Calculations on tetragonal Co2HfSi2 (space group I4/mmm) (biaxially strained by +2% in the (110) plane, cell otherwise fixed) with PET-OMat-S (machine-learned potential) yield a total energy per atom referenced to zero strain of 14.06 meV per atom and a mean in-plane stress σ_∥ (positive = tensile) of 8.052 GPa. With SG4, we obtain for triclinic Ge4P4Ru (space group P1) a formation energy of -0.3 eV/atom. With DFT (PBEsol), we obtain for In4Al4SbAs7 (space group R3m) a formation energy of -0.2 eV/atom. Calculations on tetragonal Pt3V2Zn (space group P4/mmm) (under uniaxial strain of +1.5% in the [001] direction) with DFT (PBEsol) (remark: without LO-TO splitting) yield a highest Γ-point phonon frequency of 306 1/cm. With HSE06 hybrid DFT, we obtain for rhombohedral Al4GaP4Sb (space group R3m) a calculated minimum vertical band gap of 0.922 eV. With r2SCAN+D3(BJ)-ATM, we obtain for monoclinic Bi8Pd3Rh (space group C2/m) a cell volume per atom of 24 A^3/atom. With HSE06 hybrid DFT, we obtain for tetragonal Ge3La2Ru4Zn (space group P-4m2) a DOS near E_F (about ±0.2 eV) of 0.296 states/eV per atom. Calculations on trigonal ordered Zr0.5Ti0.5S2 (space group P-3m1) (biaxial ε_∥ = -1.5%, (0001) plane) with rev-vdW-DF2 yield a total energy per atom referenced to zero strain of 4.923 meV per atom and a mean in-plane stress σ_∥ (positive = tensile) of -2.588 GPa. With PET-MAD-S 1.6 (machine-learned potential), we obtain for CsYO2 (space group R-3m) a lowest optical-branch frequency at the BZ center (negative for an imaginary mode) of 54.20 1/cm. With DFT-LDA, we obtain for trigonal AuInPt3Sn (space group P3m1) (remark: doubtful: it includes the strain energy of another functional's geometry) a formation energy of -0.3 eV/atom. With r2SCAN meta-GGA, we obtain for Cu2MgSiS4 (space group Pc) (remark: doubtful) a m_h* (harmonic average over directions) of 1.040 m_e. With DFT (PBEsol), we obtain for cubic B3Ca4LiN6 (space group Im-3m) (remark: without LO-TO splitting) a highest Γ-point phonon frequency of 1734 1/cm. Calculations on tetragonal CuHfIr2 (space group P4/mmm) with HSE06 hybrid DFT (remark: without LO-TO splitting) yield a highest Γ-point phonon frequency of 206 1/cm. Calculations on tetragonal AlMgZn (space group I4mm) with HSE12s (remark: doubtful: the k-mesh, or the interpolation on it, may be too coarse) yield a DOS near E_F (about ±0.2 eV) of 0.306 states/eV per atom and an average Fermi velocity of 12.50 10⁵ m/s. Calculations on ScCuSnS3 (space group P21/m) with HSE06 hybrid DFT yield a cell volume per atom of 20 A^3/atom. With r2SCAN meta-GGA, we obtain for BaCrF6 (space group R-3m) (+1% biaxial strain in the (0001) plane) an a of 7.428 Å, a c-axis length of 7.069 Å, a ρ of 4.473 g/cm3, a mean nearest-neighbour (NN) spacing of 1.952 Å, a smallest first-neighbour distance of chromium of 1.828 Å and a distance from Cr to its farthest first-shell neighbor of 1.828 Å. As measured, unstrained BaCrF6 (R-3m) has a = 7.328, c = 7.137 Å (diffraction).